Computed values

Al3Co2Ta (Cmmm) by r²SCAN -> min. optical phonon freq. at Γ (imag. as negative) 81.66 cm-1
BeCu2SiTe4 (I-42m) by mBEEF -> hole eff. mass (directional harmonic avg.) 0.232 m0
Co2MnSn (Fm-3m) by HSE06 (remark: doubtful; without LO-TO splitting) -> highest-frequency Γ mode without LO–TO splitting 226 cm-1
ordered NaSn0.5Ge0.5Cl3 (R3) by PBEsol -> polycrystalline P-wave velocity 2.388 km s⁻¹, transverse wave speed cT in a polycrystalline solid 1.277 km s⁻¹, Debye temperature from elastic constants 140.4 K
AgAsLi2S4 (I-42m) by LDA -> calculated min. direct gap 1.515 eV
Nb3VW4Zr4 (P2/m) by PBEsol -> polycrystalline P-wave velocity 4.973 km s⁻¹, transverse wave speed cT in a polycrystalline solid 2.358 km s⁻¹, Debye temperature from elastic constants 299.3 K
LaPtRh (Imma) by PBEsol -> average volume per atom 18.7 Å3/atom
γ′-tetracobalt nitride, -1% axial strain in the [111] direction by r²SCAN -> average volume per atom 10.1 Å3/atom
ordered GaP0.4As0.4Sb0.2 (R3m), pressurized to 3 GPa by PET-OMat-S+D3(BJ) (machine-learned potential) -> average volume per atom 22.0 Å3/atom
AsCaClMg3Se2 (Immm) by PBEsol -> bulk modulus 51 GPa
CdF4Rb2 (I4/mmm) by PBEsol (remark: without LO-TO splitting) -> highest-frequency Γ mode without LO–TO splitting 409 cm-1
Al5C3N (P63mc), ε_biax = +3% in the (10-10) plane, all other strains zero by evGW0@r2SCAN -> calculated Eg 1.47 eV; vs observed: unstrained Al5C3N (alloy, P63/mmc): band gap = 2.2 eV
B3InN4 (Cm) by HSE06 -> calculated Eg 1.88 eV
BiInTe2 (R-3m) by HSE06 (remark: without LO-TO splitting) -> highest-frequency Γ mode without LO–TO splitting 108 cm-1
CaMgPt2O6 (R3) by AM05 (remark: doubtful) -> average ε∞ 10.99, n∞ (orientational average) 3.315
GaRe5 (Cmmm), fixed Mn5Ga cell by PBEsol -> electronic density of states near the Fermi level (within about 0.2 eV) 0.597 states/eV per atom